SiC (C2/m) by PET-OMat-S (machine-learned potential) -> cell volume per atom 10.9 Å³/atom; vs measured: SiC (24-layer polytype, R3m): volume 10.37 Å³/atom (diffraction)
NiIn2 (I4/mcm), Co substituting for Ni, 1 in 8 by PBEsol -> substitutional energy 0.44 eV
Mg3Zn2CdS3Se3 (P31m) by SevenNet-l3i5+D3(BJ) (machine-learned potential) -> cell volume per atom 23.5 Å³/atom
ordered Cd0.5Zn0.5O (010) surface (Pmc2_1), 12.0 Å film by PBEsol -> IP 5.63 eV
InGa2AsSb2 (P3m1) by PBEsol -> unit-cell edge length a 4.320 Å, unit-cell edge length c 10.56 Å, D_calc 5.571 g cm⁻³, mean distance to the closest neighbouring atom 2.583 Å, shortest nearest-neighbor distance 2.463 Å
A15 Nb3Ga (Pm-3n), Pb dopant on a Ga site, 1 in 8 by PBE -> unit-cell edge length a 5.203 Å, mean dopant–neighbour distance over the 12 closest atoms 2.998 Å, atomic volume change ΔΩ/Ω_0 1.594 %
Sr2RuSnO6 (I4/m), Al dopant on a Sn site, 1 in 4 by r2SCAN -> density of states N(E) averaged over approximately E_F ± 0.4 eV 0.213 states/eV per atom, spin polarisation near the Fermi level -98.34 %, total magnetic moment per cell 9 μB, maximum local spin moment 1.305 μB
ordered W0.5Mo0.5Al5 (P312) by r2SCAN -> unit-cell edge length a 4.865 Å, unit-cell edge length c 8.831 Å
LaCu2 (P6/mmm), Y dopant on a La site, 1 in 12 by RPBE -> density of states N(E) averaged over approximately E_F ± 0.4 eV 0.662 states/eV per atom
CdInAlO4 (11-20) surface (R3m), 8.4 Å film by RPBE -> IP 5.66 eV
1T-TiSe2 (P-3m1), sheet, 3 layers by optB88-vdW -> density of states N(E) averaged over approximately E_F ± 0.2 eV 0.264 states/eV per atom
BiIr2NbS8 (Pmn2_1), two-dimensional structure, 1 layer by PBE+D3(BJ) (remark: doubtful) -> IP 5.79 eV
CdZnSSe (P3m1), Cu dopant on a Zn site (site 3 of 3), 1 in 9 by MACE-MPA-0 (machine-learned potential) -> substitutional energy 1.36 eV
ZrW2 (I4_1/amd), under -2.4% of biaxial strain in the (001) plane by LAK -> density of states N(E) averaged over approximately E_F ± 0.4 eV 0.413 states/eV per atom
Sc2InGaO6 (R3), neutral O-site vacancy (site 2 of 2), 40-atom cell by PBE -> average outward breathing displacement of the defect's nearest neighbours -0.051 Å, maximum host-atom displacement 0.526 Å
ordered Sn0.5Si0.5O2 (C2) by PBE -> cell volume per atom 19.3 Å³/atom